Simulation summary

[PBE] ordered K₀.₅Na₀.₅GaO₂ [P1] (remark: doubtful: it includes the strain energy of another functional's geometry): formation energy per atom = -1.70 eV/atom
[PET-OMAD-S (machine-learned potential)] As₂B₃N₂Sb [P3m1]: second-order elastic constant C11 = 142.6 GPa, second-order elastic constant C12 = 175.6 GPa, second-order elastic constant C13 = 24.94 GPa, second-order elastic constant C33 = 122.2 GPa, second-order elastic constant C44 = -16.03 GPa
[PBE] CsHf₂InO₆ [P4/mmm], under 3 GPa pressure (remark: without LO-TO splitting): top zone-centre optical mode = 855 cm-1
[PBE] NiPtSi₂ [Pmn2₁], -1% (001) biaxial strain: D(E) averaged from about 0.2 eV below to about 0.2 eV above EF = 0.282 states/eV per atom, strain energy per atom = 2.438 meV per atom, half-trace of the in-plane stress tensor (compression negative) = -2.806 GPa
[PBEsol] GeNiPdSi [P4mm], +0.8% (100) biaxial strain: D(E) averaged from about 0.2 eV below to about 0.2 eV above EF = 0.303 states/eV per atom, strain energy per atom = 0.343 meV per atom, half-trace of the in-plane stress tensor (compression negative) = 0.563 GPa
[PBEsol] ordered LiTa₀.₅Nb₀.₅O₃ [R3̄]: calculated Eg (direct) = 2.809 eV
[PBE] Ca₄Co₅La [P2₁/m]: lattice parameter a = 5.652 angstrom, unit-cell edge length b = 3.978 angstrom, c lattice constant = 20.12 angstrom, interaxial angle β in the conventional cell = 94.50 degrees
[LDA] Cu3GaN [Pm-3m]: D(E) averaged from about 0.2 eV below to about 0.2 eV above EF = 0.364 states/eV per atom
[PBE+D3(BJ)] MgSe₂Sn [P4mm], under 3 GPa pressure: theoretical density = 5.449 g/cm³, mean nearest-neighbour distance = 2.679 angstrom, average Se-site bond length (4 nearest neighbors) = 2.747 angstrom
[PBEsol] CoNiPd₂ [Cmmm]: magnetic moment = 0.84 μ_B/atom
[PET-OMAD-S (machine-learned potential)] Cu3PS4 [Pm], +1.6% biaxial strain in the (001) plane: average volume per atom = 17.3 Å^3/atom [experiment: unstrained Cu3PS4 (Pmn21): volume = 17.52 Å³/atom (diffraction)]
[PBE] PtO2, sheet: VBM depth below vacuum = 7.21 eV
[WC] GeHf₃O₈ [C2], [001], [010] shear strain component = +1.12% (remark: doubtful: it includes the strain energy of another functional's geometry): strain energy per atom = 0.195 meV per atom
[PBE+D3(BJ)] ordered Hf₀.₇₅Ti₀.₂₅S₂ [P2/m], +0.75% (001) biaxial strain (remark: doubtful): CBM effective mass = 0.62 m₀
[r2SCAN] La2TaNbO8 [P2]: formation energy per atom = -3.52 eV/atom
[PET-OMat-S+D3(BJ) (machine-learned potential)] ordered Mg₀.₅Zn₀.₅O [P3m1], (0001) plane strained biaxially by +2.4%, remaining dimensions unchanged: strain energy per atom = 12.01 meV per atom, half-trace of the in-plane stress tensor (compression negative) = 6.433 GPa
[PBE] Mn₅Mo₆Nb₄ [P4₂/mnm]: average volume per atom = 14.9 Å^3/atom
[GFN1-xTB (tight binding)] zinc-blende InP [F4̄3m], [110], [001] shear strain component = +3.6%: strain energy per atom = 3.625 meV per atom, shearing stress (τ) = 1.213 GPa
[PBEsol] spinel LiNbO₄Zn, -0.5% (100) biaxial strain: average volume per atom = 10.9 Å^3/atom [experiment: unstrained LiNbO4Zn (P4322): volume = 11.09 Å³/atom (diffraction)]
[PBE] Lu2HgS4 [Fd-3m]: average volume per atom = 24.7 Å^3/atom
[r2SCAN] AlAuTe₂ [P3m1] (remark: doubtful: it includes the strain energy of another functional's geometry): formation energy per atom = -0.24 eV/atom
[PBEsol] CLi₂Ni₂S [P4mm]: theoretical density = 4.005 g/cm³, mean nearest-neighbour distance = 2.130 angstrom, lattice parameter a = 3.474 angstrom, c lattice constant = 6.023 angstrom, average Ni-site bond length (4 nearest neighbors) = 2.162 angstrom
[PBEsol] Cu₂NiZn [P4/mmm]: average volume per atom = 11.4 Å^3/atom [experiment: volume = 12.01 Å³/atom (diffraction)]
[PET-OMat-S (machine-learned potential)] ScInN2 [Pm], +1.5% uniaxial strain along [100]: strain energy per atom = 2.245 meV per atom, uniaxial stress σ (positive in tension) = 3.869 GPa